O5PTa (space group P4/nmm, #129) was studied in HSE06, where its calculated widest gap near the Fermi level equals 5.488 eV and its calculated gap between filled and empty levels equals 5.488 eV.
A Se-for-S substitution (site 4 of 4) in rubidium indium sulfide RbIn5S8 (space group C2/m, #12) (on 1 of 16 sublattice sites) was studied in HISS+SOC, where its calculated widest gap near the Fermi level equals 2.700 eV and its calculated gap between filled and empty levels equals 2.700 eV.
Experiment gives Ag2CO3 (P21/m) an optical gap of 2.36 eV (from a Tauc plot for an indirect gap, at an unstated temperature, by diffuse reflectance, on a powder). A Ru-for-Ag substitution in monoclinic Ag2CO3 (on 1 of 12 sublattice sites) was studied in r2SCAN, where its calculated widest gap near the Fermi level equals 0.332 eV and its calculated gap between filled and empty levels equals 0.296 eV.
A neutral S vacancy (site 1 of 4) in Pb4SnS4Se (space group Cm) (30-atom cell) was studied in HSE06, where its calculated widest gap near the Fermi level equals 0.698 eV and its calculated gap between filled and empty levels equals 0.698 eV.
A Zn-for-Cu substitution in rubidium copper oxide RbCuO (space group I4/mmm, #139) (on 1 of 12 sublattice sites) was studied in HSE06 (remark: doubtful: the cells may be in different spin or electronic states, so their differences needn't come from the stated change), where its calculated widest gap near the Fermi level equals 2.171 eV.
When undoped Ta2O5 (phase not stated) is measured, the band gap is 3.9 eV. Within HSE12s, a Si-for-O substitution (site 1 of 3) in tantalum oxide Ta2O5 (space group Pmmn, #59) (5% Si substitution) is found to have a calculated widest gap near the Fermi level of 1.734 eV and a calculated gap between filled and empty levels of 0.854 eV.
In the lab, undoped PbSe (Fm-3m) shows a band gap of 0.27 eV (approximate). Within HSE06, a Pt-for-Pb substitution in B1 PbSe (12.5% Pt substitution) is found to have a calculated widest gap near the Fermi level of 0.501 eV and a calculated gap between filled and empty levels of 0.501 eV.
Within LDA, neutral Te on the S site (site 1 of 3) in S3Se2TeZn6 (space group Cm, #8) (cell size N_atoms = 36) is found to have a calculated widest gap near the Fermi level of 1.006 eV and a calculated gap between filled and empty levels of 1.006 eV.
Within DD-RSH-CAM, a neutral F interstitial in Sn2GeSiO8 (space group Imm2) (36-atom cell) is found to have a calculated widest gap near the Fermi level of 5.626 eV, a calculated gap between filled and empty levels of 5.626 eV, a net spin moment of the cell of 1 μB and a largest spin moment on one atom of 0.652 μB.
H2INa (space group P21/m, #11) was studied in rev-vdW-DF2, where its calculated widest gap near the Fermi level equals 4.303 eV and its calculated gap between filled and empty levels equals 4.303 eV.
Within r2SCAN+D3(BJ), a neutral vacant H site in rubidium palladium hydride Rb2PdH6 (space group Fm-3m, #225) (cell size N_atoms = 36) is found to have a calculated widest gap near the Fermi level of 1.769 eV and a calculated gap between filled and empty levels of 1.233 eV.
Within HSE06+D3(BJ), the hafnium zirconium titanium selenide Hf2ZrTiSe8 (space group P3m1, #156) is found to have a calculated widest gap near the Fermi level of 0.694 eV and a calculated gap between filled and empty levels of 0.694 eV.